compound & symmetry & system & theory & remark & result & expt. \\
\hline
Ni2Cu3 & P-3m1 & - & DFT-HSE06 & - & computed VBM–CBM gap 0.00 eV & - \\
SrZnPtO4 & P2/m & - & DFT-PBEsol & - & total (electronic + ionic) dielectric constant 11.5 & - \\
SnCGe2 & P-4m2 & - & DFT-PBEsol & - & mean atomic volume 19.2 A^3/atom & - \\
CsCaP & No. 129 & under biaxial strain of -0.5% in the (001) plane & DFT-PBEsol & - & elastic strain energy 0.242 meV atom⁻¹; direction-averaged in-plane stress σ$_{ip}$ (positive for tension) -0.232 GPa & - \\
YInO3 & Pnma & at 1.5 GPa & PET-MAD-S 1.6+D3(BJ) (machine-learned potential) & - & mean atomic volume 12.7 A^3/atom & YInO3 (P63cm) at ambient pressure: volume 13.86 Å³/atom (diffraction) \\
Ba$_8$NiPt$_3$ & No. 166 & - & DFT-PBEsol & - & E$_{form}$ -0.44 eV per atom & - \\
IrAg$_2$Co$_3$ & No. 10 & - & DFT-r2SCAN & - & E$_{form}$ 0.33 eV per atom & - \\
Pb2SnSSe2 & P-3m1 & - & BEEF-vdW & - & wavenumber of the lowest-lying optical phonon at the Brillouin zone centre (negative if imaginary) -31.31 1/cm & - \\
RbCl$_2$F & No. 123 & - & DFT-PBEsol & doubtful: two programs disagree under PBEsol & total (electronic + ionic) dielectric constant 32.8 & - \\
AgCuZn$_4$ & No. 12 & - & DFT-r2SCAN & - & density of states N(E) averaged over approximately E$_F$ ± 0.2 eV 0.201 states/eV per atom; directionally averaged bare plasma frequency 8.835 eV; ρ × λ (directional average) 9.268 10⁻¹⁶ Ω m² & - \\
BaSrBiTaO$_6$ & No. 8 & - & SCAN+rVV10 & - & mean atomic volume 15.2 A^3/atom & - \\
VRuIrGa & F-43m & - & DFT-r2SCAN & - & magnetic moment per atom 0.25 μB per atom & - \\
BaVN$_3$ & No. 63 & at a pressure of 4 GPa & PET-MAD-S 1.6 (machine-learned potential) & - & mean atomic volume 15.0 A^3/atom & - \\
CsGeAs & No. 156 & - & r²SCAN+D3(BJ) & - & E$_{form}$ -0.35 eV per atom & - \\
ordered Ta$_{0.2}$Nb$_{0.8}$N & No. 187 & - & DFT-r2SCAN & - & E$_{form}$ -1.34 eV per atom & - \\
CaCo$_2$Si$_2$ & No. 139 & under biaxial strain of +2.4% in the (001) plane & DFT-r2SCAN & without LO-TO splitting & maximum zone-center phonon frequency (no LO-TO splitting) 376 1/cm & - \\
SrAgO$_2$ & No. 123 & - & DFT-r2SCAN & without LO-TO splitting & maximum zone-center phonon frequency (no LO-TO splitting) 560 1/cm & - \\
Ag$_6$Al & No. 12 & - & DFT-PBEsol & - & B$_0$ 119 GPa & - \\
CaTiIr & No. 129 & - & DFT-HSE06 & - & density of states N(E) averaged over approximately E$_F$ ± 0.2 eV 0.895 states/eV per atom & - \\
Ga$_7$P$_4$Sb$_3$ & No. 160 & - & DFT-HSE06 & doubtful: the gap is so narrow that the bands may be inverted & harmonic average of the effective mass of holes over crystal directions 0.149 mₑ & - \\
SrTa2O6 & C2/m & - & r²SCAN+D3(BJ) & - & total (electronic + ionic) dielectric constant 12.1 & SrTa2O6 (phase not stated): static permittivity 110 \\
thortveitite-type In2Ge2O7 & C2/m & +0.5% biaxial strain in the (001) plane & DFT-r2SCAN & without LO-TO splitting & maximum zone-center phonon frequency (no LO-TO splitting) 1016 1/cm & - \\
cubic potassium metatantalate & - & +1.8% shear deformation between [001] and [110] & BLYP & doubtful: the cells may differ in a second way, such as a distortion that only some of them made, so their differences needn't come from the stated change & computed lowest direct bandgap 2.632 eV & unstrained KTaO3 (Pm-3m): smallest direct gap 4.35 eV (single crystal, spectroscopic ellipsometry) \\
double perovskite strontium aluminum tantalate & - & under biaxial strain of +2% in the (110) plane & DFT-HSE06 & - & computed VBM–CBM gap 5.02 eV & - \\